At the PBEsol level, Mn₃LiS₄F₂ (space group P3̄m1, No. 164) shows a density of states N(E) averaged over approximately EF ± 0.4 eV of 0.321 states/eV per atom, a spin polarization P close to the Fermi level of 60.95 % and a largest single-site spin moment (m_max) of 4.510 Bohr magnetons.
According to PBEsol+DMFT, a (100)-oriented film of TiSc₄As₅ (about 8 Å thick ({310} on the underlying cubic axes), with Hf for the outermost Sc) has a maximum long-time d-shell magnetic moment in the paramagnetic phase of 0.216 Bohr magnetons, a maximum equal-time d-shell moment of 1.606 Bohr magnetons and a QP mass enhancement of 1.104.
According to GAM, the (112̄0) surface of Ru₃Mo₂W (space group P6̄m2, No. 187) (6.9 Å film) (remark: doubtful: it includes the strain energy of another functional's geometry) has a surface energy γ of 3.17 J/m^2.
At the HSE06 level, neutral Hᵢ in Ga₄In₄Mg (space group I4/mmm, No. 139) (27-atom cell, from the pure elements) (remark: doubtful: it includes the strain energy of another functional's geometry) shows a formation energy E_f of 1.27 eV.
At the PBEsol level, the (101̄1) surface of PtRu₆ (space group R3̄m, No. 166) (9.3 Å film) shows a WF of 4.84 eV.
According to PBEsol, a neutral Ne interstitial in Y2Sn3Sb (space group I41/amd) (24-atom cell, from the pure elements) has a formation energy E_f of 3.24 eV.
At the HSE06 level, the (1 0 0) surface of Sb₂OS₂ (antimony oxysulfide) (space group Cmc2₁, No. 36) (5.8 Å film) shows a mean NN distance of 2.178 Å, a distance between the top and bottom atomic planes of the slab of 4.309 Å and a minimum interatomic distance of 1.913 Å.
According to PBEsol, neutral Si_Ag in Ag₂YSi₂ (space group I4/mmm, No. 139) (25-atom cell) has a density of states N(E) averaged over approximately EF ± 0.4 eV of 0.293 states/eV per atom.
At the HISS level, neutral I_Br in a sheet of AcFBrI (36-atom cell) (remark: doubtful) shows an ionization potential of 7.75 eV.
According to LDA+U, an atomically thin sheet of CuAsO₂ (space group P1̄, No. 2) (2 layers) has an ionization potential of 5.18 eV.
According to HSEsol, CaVAs2O8 (space group C2/m) has a total magnetic moment per atom of 0.08 μB per atom.
According to LDA, S_Cl (site 1 of 6) in TcKCl₃ (space group Cc, No. 9) (1 in 24) has a calculated maximum gap around the Fermi energy of 1.050 eV and a calculated highest occupied to lowest unoccupied eigenvalue gap of 0.321 eV.
According to HSE06, neutral Cᵢ in CrMnYSi₂ (space group I4̄m2, No. 119) (25-atom cell, from the pure elements) (remark: doubtful: it includes the strain energy of another functional's geometry) has a formation energy E_f of 2.14 eV.
At the PBEsol level, Zn12SbAs7O24 (space group P1) shows an average volume per atom of 15.6 Å³/atom.
At the HSEsol level, Ir₃Mn (space group P6₃/mmc, No. 194) (remark: not the ground state) shows a calculated energy band gap of 0.00 eV.
Experiment gives ScVO4 (I41/amd) an optical gap of 3.49 eV (77 K, lowest band of the luminescence excitation spectrum). According to r²SCAN, zircon-type scandium vanadate (space group I4₁/amd, No. 141) has a calculated energy band gap of 2.99 eV.
According to r²SCAN, Si_S (site 3 of 3) in enargite-type Cu₃SbS₄ (1 in 16) has a ΔE_sub of 1.91 eV.
According to WC, Mn2AuC (space group R-3m) (remark: doubtful: it includes the strain energy of another functional's geometry) has a formation energy per atom of -0.07 eV/atom.
According to HSE06, the (1 1 0) surface of GeSi₃ (space group I4̄2d, No. 122) (15.5 Å film, hydrogen-capped) has an electron affinity χ of 3.45 eV.
According to vdW-DF-cx, the (10-10) surface of Ga5AlN3As3 (space group P31m) (5.3 Å film) has a calculated energy band gap of 0.78 eV.
At the PBEsol level, Au_Pd (site 2 of 4) in BiCu₂Pd₉ (space group P4/mmm, No. 123) (1 in 18) shows a density of states N(E) averaged over approximately EF ± 0.4 eV of 0.825 states/eV per atom.
At the EAM (force field) level, the (1 1 0) surface of CuPtCo (space group P4mm, No. 99) (3.8 Å film) shows a surface energy γ of 2.41 J/m^2.
According to LDA, an atomically thin sheet of LiH₂N has an electron affinity χ of 1.74 eV.
At the optB86b-vdW level, Mo2SSe3 (space group Pmc21) shows a calculated minimum direct band gap of 1.265 eV.
According to HISS+SOC, Ba3Se2Po (space group P-3m1) has a calculated energy band gap of 1.60 eV.
At the r²SCAN level, neutral V_Y (site 2 of 3) in SnRh₂Y₅ (space group Fmmm, No. 69) (32-atom cell, from the pure elements) shows a formation energy E_f of 2.19 eV.
At the r²SCAN level, CdZnO₂ (space group Cm, No. 8) shows an elastic Debye temperature θD of 288.7 K.
According to PBEsol, a (001)-oriented film of ZrSc₂N₃ (about 10 Å thick ({110} on the underlying cubic axes), with Al for the outermost Sc) has a density of states N(E) averaged over approximately EF ± 0.2 eV of 0.331 states/eV per atom.
At the HSE06 level, Cl substituting for O in Y2AuP2O (space group C2/m) (1 in 6) shows a ΔE_sub of 3.52 eV.
According to r²SCAN, the (1 1 0) surface of Sn₅GaMg₄ (space group P4/mmm, No. 123) (4.7 Å film) has a WF of 4.22 eV.
At the DD-r2SCANH level, neutral V_Pt (8-fold site) in Sn₅Pt₅Nb₄ (space group I4̄, No. 82) (28-atom cell) shows a calculated maximum gap around the Fermi energy of 0.837 eV and a calculated highest occupied to lowest unoccupied eigenvalue gap of 0.837 eV.
According to SevenNet-0 (machine-learned potential), Cd_Zn (site 1 of 4) in ZnMgSe₂ (space group Cm, No. 8) (1 in 8) has a ΔE_sub of 0.20 eV.